Computed values

Experiment gives AgNbO7Se2 (Cmcm) a band gap of 3.12 eV (powder, 295 K, diffuse reflectance). r2SCAN+rVV10 predicts that AgNbO7Se2 (Cmcm, No. 63) has a computed direct band gap of 1.78 eV.

HSE06 with spin–orbit coupling gives electrons in Sr5SeS4 (C2/m) a peak thermoelectric power factor per relaxation time at 300 K of 10 ×10¹⁰ W/(m K² s), a peak thermoelectric power factor per relaxation time at 600 K of 29 ×10¹⁰ W/(m K² s) and a peak thermoelectric power factor per relaxation time at 900 K of 51 ×10¹⁰ W/(m K² s).

r2SCAN predicts that β-YB3H12 has an average energy of the polar longitudinal-optic modes of 61 meV.

r2SCAN gives LaCaNS (R3m, No. 160) a band center of the strongest IR absorption of 206 1/cm, an IR intensity of the most intense mode of 1779 km/mol, a combined IR intensity of all vibrational modes of 4157 km/mol and a highest polar longitudinal optical phonon frequency of 469 1/cm.

r2SCAN gives VCoGe (F-43m) (at 600 K) a cutoff frequency for 50% of the phonon heat transport of 113 1/cm and a cutoff frequency for 90% of the phonon heat transport of 246 1/cm.

r2SCAN predicts that Mo5Bi14O36 (C2, No. 5) has an elastic stiffness C46 of 2.6 GPa.

r2SCAN with spin–orbit coupling predicts that p-type transport in HfSr2S4 (Pbam, No. 55) has a Seebeck coefficient at 300 K and a carrier concentration of 1e+18 cm⁻³ of 467 μV K⁻¹, a Seebeck coefficient at 300 K and a carrier concentration of 1e+19 cm⁻³ of 275 μV K⁻¹, a Seebeck coefficient at 300 K and a carrier concentration of 1e+20 cm⁻³ of 119 μV K⁻¹ and a Seebeck coefficient at 300 K and a carrier concentration of 1e+21 cm⁻³ of 41 μV K⁻¹.

r2SCAN gives KLiYF5 (P21/c) a highest lattice vibrational frequency of 575 1/cm, a highest zone-centre LO frequency of 575 1/cm, an average phonon frequency of 263 1/cm, a Debye characteristic temperature from the first moment of the phonon spectrum of 504 K, a largest gap in the vibrational density of states (VDOS) of 0 1/cm and a zero-point energy of 48.9 meV/atom.

r2SCAN predicts that CuInO5P (Pnma, No. 62) has an RMS atomic displacement (Cu, a axis, 298 K) of 0.092 Å, a Cu rms displacement from equilibrium along b, ⟨u_b²⟩^(1/2), at 298 K of 0.074 Å, a Cu c-axis RMS displacement at 298 K of 0.071 Å, an RMS atomic displacement (In, a axis, 298 K) of 0.069 Å, an In rms displacement from equilibrium along b, ⟨u_b²⟩^(1/2), at 298 K of 0.068 Å and an In c-axis RMS displacement at 298 K of 0.069 Å.

r2SCAN gives Mg2BaSi2O7 (C2/c, No. 15) a band center of the strongest IR absorption of 906 1/cm, an IR intensity of the most intense mode of 692 km/mol, a combined IR intensity of all vibrational modes of 7195 km/mol and a highest polar longitudinal optical phonon frequency of 1059 1/cm.

r2SCAN+rVV10 and r2SCAN gives B2S2O9 (C2, No. 5) a highest electromechanical coupling k² in the thickness-shear mode of 0.8 %, a largest effective e_31 of a substrate-clamped film of 0.12 C/m2 and a maximum harvesting FOM (e_31,f)²/(ε_0ε_r) of 0.3 GPa.

r2SCAN with spin–orbit coupling gives p-type transport in Li4P2S6 (P-3m1, No. 164) a Seebeck coefficient at 900 K and a carrier concentration of 1e+18 cm⁻³ of 680 μV K⁻¹, a Seebeck coefficient at 900 K and a carrier concentration of 1e+19 cm⁻³ of 481 μV K⁻¹, a Seebeck coefficient at 900 K and a carrier concentration of 1e+20 cm⁻³ of 286 μV K⁻¹ and a Seebeck coefficient at 900 K and a carrier concentration of 1e+21 cm⁻³ of 108 μV K⁻¹.